Computed values

Crystal	Space group	System	observed	Functional	Remark	Result
PrFe4Ni5Sn2	P4/mbm, tetragonal	-	-	GGA-PBE	-	average volume per atom 14.3 Å³/atom
CsV2P2	I4/mmm, tetragonal	-	-	GGA-PBEsol	doubtful: it includes the strain energy of another functional's geometry	enthalpy of formation -0.53 eV/atom
SnGeO4	Cmmm	+1.5% uniaxial strain along [100]	-	GGA-PBE	-	average volume per atom 11.3 Å³/atom
epsilon-FeSi	P213	-	band gap 0.07 eV (cubic B20, single crystal, infrared reflectivity)	PW91	-	calculated band gap Eg 0.16 eV